1. antifluorite rubidium sulfide: HSE06@PBE calculated lowest direct band-gap energy E_dir 3.423 eV
2. Nb2O5 [Pmm2], +3% biaxial strain in the (001) plane: HSE06@PBE calculated lowest direct band-gap energy E_dir 3.735 eV [measured: unstrained Nb2O5 (orthorhombic T-phase, Pbam): band gap = 3.42 eV (powder, UV-vis spectroscopy)]
3. ordered Mg0.75Cd0.125Zn0.125O [No. 10], +1% biaxial strain in the (010) plane: AM05 calculated lowest direct band-gap energy E_dir 2.681 eV
4. Ga5AlP6 [No. 6]: PBE+D3(BJ) calculated lowest direct band-gap energy E_dir 1.692 eV
5. GaN (gallium nitride) [No. 187]: r2SCAN+rVV10 calculated lowest direct band-gap energy E_dir 2.009 eV [measured: GaN (hexagonal, P63mc): band gap = 3.44 eV (298 K)]
6. InGaO3 [Cm], -3.6% uniaxial strain along [010]: HSE03 calculated lowest direct band-gap energy E_dir 2.689 eV [measured: unstrained InGaO3 (β-Ga2O3 type, C2/m): band gap = 3.3 eV (approximate)]
7. ordered Ge1.5Si1.5N4 [No. 174]: GGA-PBEsol calculated lowest direct band-gap energy E_dir 2.990 eV
8. ordered Mg0.4Zn0.6O [No. 8]: GGA-PBE calculated lowest direct band-gap energy E_dir 1.681 eV [measured: Mg0.4Zn0.6O (alloy, wurtzite, P63mc): optical gap = 4.35 eV (film, 298 K, approximate, excitonic absorption edge, barrier layers, optical transmittance)]